monoclinic Rh$_3$In$_2$Sn$_2$ in C2/m by DFT-r2SCAN -> V/N 20.0 A^3/atom
tetragonal KCo$_2$Se$_2$ in I4/mmm by DFT-PBEsol -> V/N 18.8 A^3/atom
rhombohedral TlAl(CO$_3$)$_2$ in R$\bar{3}$ by DFT-r2SCAN -> V/N 12.1 A^3/atom
tetragonal PbTiO$_4$ in I4$_1$md by r²SCAN+U -> theoretical density 7.26 g/cm^3, energy relative to competing phases 70 meV atom⁻¹
monoclinic RuGe$_2$ in C2/m by DFT-r2SCAN -> magnetization M 0.00 μB per atom
monoclinic Ba$_2$SrTeO$_6$ in C2/m by DFT-r2SCAN -> magnetization M 0.00 μB per atom
trigonal LiAsTeO$_6$ in P$\bar{3}$1c by DFT-HSE06 -> theoretical minimum vertical gap between the valence and conduction bands 4.91 eV
orthorhombic NaCN$_2$H in Pbcm by DFT-HSE06 -> theoretical band gap 5.65 eV
cubic Ag$_3$PO$_4$ by r²SCAN, of the electrons alone, at long wavelengths -> optical refractive index 2.025, birefringence 0.000; vs observed: refractive index 1.975 (powder, at 589 nm, grain immersion in index oils)
orthorhombic Na$_2$NiSe$_2$ in Cmc2$_1$, (010) surface, spin-paired calculation by DFT-r2SCAN -> surface energy σ 0.54 J m-2
CaBi2O4 in C2/m by r²SCAN+rVV10 -> magnetization M 0.00 μB per atom
tetragonal Mn$_{11}$Pd$_{21}$ in P4/mmm by DFT-r2SCAN -> magnetization μ_0M (r2SCAN) 0.53 T, self-consistent anisotropy field B$_a$ at the r2SCAN level -2.4 T, self-consistent r2SCAN energy-product limit 0 kJ/m³, magnetic hardness parameter κ (self-consistent r2SCAN) 0.00